DFT results

crystal; space group; case; method; remark; result; measured
Ti3Mn4Cr; Im-3m; -; MACE-MPA-0 (machine-learned potential); -; volume 13 Å³ per atom; -
Nb3Ru; Pm-3n; neutral C interstitial, 32-atom cell; DFT-r2SCAN; -; largest shift of a host atom 0.409 Å; -
(010) Y7Pd2S2 surface; Imm2, #44; 22.3-Å-thick slab; DFT-r2SCAN; -; density of states within about 0.2 eV of the Fermi level 0.960 states/eV per atom; -
Ru5Rh2Al7; P2/m, #10; substitutional copper impurity at the rhodium site (Cu_{Rh}), 1 of 4 replaced; DFT-r2SCAN; -; "lattice constant a 6.645 Å; lattice constant b 2.996 Å; lattice constant c 9.387 Å; mean distance from the doped site to its 8 nearest neighbours 2.636 Å; change in volume per atom -0.100 %"; -
MgTa2O6; C2/m, #12; -; DFT-r2SCAN; -; bulk modulus 124 GPa; MgTa2O6 (P42/mnm): bulk modulus = 205.8 GPa (powder, high-pressure synchrotron X-ray diffraction)
Ba2Pd3Ga4Sn; C222, #21; neutral vacancy on the gallium sublattice (V_{Ga}) (site 1 of 3), cell size N_atoms = 30; DFT-HSE06; -; density of states within about 0.4 eV of the Fermi level 0.426 states/eV per atom; -
WRh2Co; -; (100) film, about 8 Å thick ({0001} on the underlying hexagonal axes), with Ir for the outermost Co; DFT-PBEsol; -; net moment 0.1 μB per atom; -
LaCoNiP2; -; film, in (100) orientation,, ca. 8 Å thick, outermost lanthanum exchanged for gadolinium; DFT-PBEsol; -; calculated band gap 0.0 eV; -
Ge2SeTe; Pmc21, #26; -; r2SCAN+rVV10; -; volume 26 Å³ per atom; -
Nb2MnFe2Al; Cmcm, #63; -; DFT-HSE06; -; calculated band gap 0.0 eV; -
(001) WCr2 surface; I4/mmm, #139; 13.2-Å-thick slab; DFT-PBEsol; -; calculated band gap 0.0 eV; -
Cs2SrMnBr6; P-3m1, #164; -; DFT-r2SCAN; -; volume 39 Å³ per atom; -
CuGa2S3Br; P1, #1; -; DFT-HSE06; -; calculated band gap 2.2 eV; -
La4AgAl; P4/mmm; (101) surface, 10.9 Å film; r2SCAN+SOC; -; calculated band gap 0.0 eV; -
RuTlF6; R-3m; (11-20) surface, 15.5 Å film; SCAN+rVV10; -; electron affinity 6.7 eV; -
NbW3S7Se; Cm, #8; neutral native sulfur interstitial (S_{i}), 24-atom simulation cell, with respect to the elemental phases; PET-OMat-S (machine-learned potential); doubtful: it includes the strain energy of another functional's geometry; defect formation energy 3.0 eV; -